Computed values

Within DFT (LDA), Mn2AuAl (Pmmm) (+1.5% biaxial strain in the (001) plane) is found to have a net magnetization of 1.4 Bohr magnetons per atom. YInAl2O6 (R32) was studied in DFT-PBEsol, where its ΔEf equals -2.9 eV/atom. thenardite (Na2O4S) (Fddd) was studied in DFT-r2SCAN (remark: doubtful), where its hole eff. mass (directional harmonic avg.) equals 4.180 m_e. In experiments on InN (F-43m), the highest zone-centre phonon is 457 cm⁻¹ (film, Raman scattering). InN (indium nitride) (uniaxial strain ε = -0.75% along [1-100]) was studied in DFT-PBEsol (remark: without LO-TO splitting), where its top zone-centre optical mode equals 564 cm^-1. ordered Mg0.2Zn0.8S0.8Se0.2 (R3m) was studied in PET-MAD-S 1.6 (machine-learned potential), where its VRH shear modulus G equals 29.68 GPa, its VRH Young's modulus equals 77.74 GPa, its single-crystal elastic constant C11 equals 110.9 GPa, its single-crystal elastic constant C12 equals 51.53 GPa, its single-crystal elastic constant C13 equals 40.29 GPa and its single-crystal elastic constant C33 equals 127.1 GPa. ClCuLaN (R3m) was studied in DFT-PBEsol, where its volume per atom equals 22 Å^3/atom. Within DFT-PBEsol, As2Ba2Mn3O2 (I4/mmm) (remark: not the ground state; doubtful) is found to have an average DOS within approximately ±0.2 eV of the Fermi level of 0.573 states/eV per atom. PbSnGe2 (R3m) was studied in DFT-PBE, where its calculated density equals 6.171 g/cm³, its average distance from each atom to its closest neighbor equals 2.717 Å, its unit cell dimension a equals 4.474 Å, its lattice parameter c equals 21.95 Å and its ⟨dNN⟩ (Sn site, 4-fold coordination) equals 2.716 Å. Within DFT-PBE, ScIn2AlO6 (scandium indium aluminum oxide) (R3) is found to have an effective mass of electrons of 0.30 m_e. As measured, Si (diamond, Fd-3m) has a bulk modulus of 99 GPa. hexagonal diamond Si (P63/mmc) was studied in GFN1-xTB (tight binding), where its K0 equals 83 GPa. Mg4Zn3O7 (magnesium zinc oxide) (C2/m) (C2/m ordering, 48% unlike pairs) was studied in MACE-MPA-0 (machine-learned potential), where its volume per atom equals 10 Å^3/atom. ordered Ga0.5Al0.5As0.5Sb0.5 (Pmm2) was studied in DFT-PBEsol, where its unit cell dimension a equals 4.173 Å, its cell length b equals 4.175 Å, its lattice parameter c equals 5.905 Å, its calculated density equals 4.735 g/cm³ and its average distance from each atom to its closest neighbor equals 2.524 Å. Within DFT-PBEsol, an atomically thin sheet of S3SeTaW (εyy = +2%, other strain components zero, y in-plane and ⊥ shortest lattice vector) (remark: doubtful) is found to have a WF of 5.7 eV. ordered Cd0.6Hg0.4S0.6Se0.4 (R3m) (biaxially strained by -0.5% in the (0001) plane) was studied in DFT-PBE, where its ΔE vs. the undeformed cell equals 0.370 meV/atom and its mean in-plane stress σ∥ (positive = tensile) equals -0.426 GPa. Within DFT-r2SCAN, S6SeZn7 (Imm2) (biaxially strained by -1.5% in the (001) plane) is found to have an effective mass of electrons of 0.19 m_e. Within DFT (LDA), the Cd-Al compound CdAl (R-3m) is found to have a K0 of 72 GPa. ordered Na0.5Li0.5AgIn2S4 (C2) (biaxially strained by +1.5% in the (001) plane) was studied in DFT-r2SCAN, where its effective mass of electrons equals 0.22 m_e. Within WC, Ag4S3 (silver sulfide) (R-3m) (remark: doubtful: it includes the strain energy of another functional's geometry) is found to have a ΔEf of 0.0 eV/atom. In experiments on unstrained Zr0.5Ti0.5O2 (alloy, Pbcn), the band gap is 3.65 eV (diffuse reflectance at room temperature). Within GW (G0W0 from PBEsol), ordered Zr0.5Ti0.5O2 (I-4m2) (uniaxial strain ε = +1.5% along [001]) is found to have a computed VBM–CBM gap of 3.9 eV. A sheet of In3SbTe6 was studied in optB86b-vdW (remark: doubtful: it includes the strain energy of another functional's geometry), where its ΔEf equals -0.1 eV/atom. Within optB88-vdW, AlAs5Ga5Sb (P3m1) is found to have a computed VBM–CBM gap of 0.0 eV. ZrSi2 (Fddd) (on the lattice of TiSi2) was studied in DFT-PBE, where its average DOS within approximately ±0.2 eV of the Fermi level equals 0.307 states/eV per atom. Within DFT-PBE, ordered CdSe0.5Te0.5 (P3m1) (+3% equibiaxial strain in (0001), other strain components zero) (remark: without LO-TO splitting) is found to have a top zone-centre optical mode of 154 cm^-1. Se7Te5 (P1) (biaxially strained by -1% in the (001) plane) was studied in r2SCAN+D3(BJ) (remark: doubtful: it relaxed to a cell whose proportions differ from the given one's by over 8%), where its volume per atom equals 30 Å^3/atom. Sn2Si3CGe4 (Imm2) (+1% biaxial strain in the (001) plane) was studied in vdW-DF, where its average DOS within approximately ±0.2 eV of the Fermi level equals 0.111 states/eV per atom, its ΔE vs. the undeformed cell equals 1.691 meV/atom and its mean in-plane stress σ∥ (positive = tensile) equals 1.081 GPa. ordered Cu3Sn0.5Si0.5 (Pmm2) was studied in DFT-r2SCAN, where its average DOS within approximately ±0.2 eV of the Fermi level equals 0.232 states/eV per atom. Within HSE06@PBE, BaAu2O4 (barium gold oxide) (I41/a) is found to have a computed VBM–CBM gap of 3.1 eV. NaCl-type LaTe was studied in LAK (remark: without LO-TO splitting), where its top zone-centre optical mode equals 142 cm^-1. Within DFT-PBE, LuYAl2O6 (lutetium yttrium aluminum oxide) (R32) is found to have a computed VBM–CBM gap of 5.2 eV. Within DFT (LDA), AsBrCoMn (P3m1) (external pressure of 4 GPa) is found to have an average DOS within approximately ±0.2 eV of the Fermi level of 0.838 states/eV per atom, an average Fermi velocity of 2.202 10⁵ m/s, a degree of spin polarisation around EF of -22.47 % and a maximum site-projected spin moment of 3.373 μB. ordered Si0.5Ge0.5 (P3m1) was studied in HSE06@PBE, where its computed direct band gap equals 1.100 eV. Within MACE-MPA-0 (machine-learned potential), ordered Ca0.5Sr0.5TiO3 (Fm-3m) is found to have a lowest zone-centre optic mode frequency (negative when imaginary) of -162.2 cm^-1.